PET-OMat-S (machine-learned potential) run on FeCoPd2 in #216 finished: E_form = 0.08 eV per atom
PET-OMAD-S (machine-learned potential) run on W3MoO12 in #75, +2% biaxial strain in the (001) plane finished: strain energy = 4.864 meV per atom, mean in-plane stress (negative in compression) = 3.349 GPa
r2SCAN run on CoPtPd2Ni4 in #99 finished: net spin moment = 0.76 μB per atom
LDA run on GaAlBi2 in #115, +3% shear strain between [100] and [001] finished: calculated band-gap energy = 0.00 eV
PBE run on PdSeS in #29, -1% biaxial strain in the (001) plane finished: calculated band-gap energy = 0.00 eV [experimental value: unstrained PdSeS (alloy, Pbca): band gap = 0.65 eV]
PET-OMat-S (machine-learned potential) run on Fe6CoNi in #38, +1% biaxial strain in the (001) plane finished: strain energy = 2.165 meV per atom, mean in-plane stress (negative in compression) = 2.959 GPa
r2SCAN run on La2ScFeO6 in #148 finished: largest single-site spin moment (m_max) = 0.932 μB
PBEsol run on InB3As4 in #215 finished: calculated band-gap energy = 0.00 eV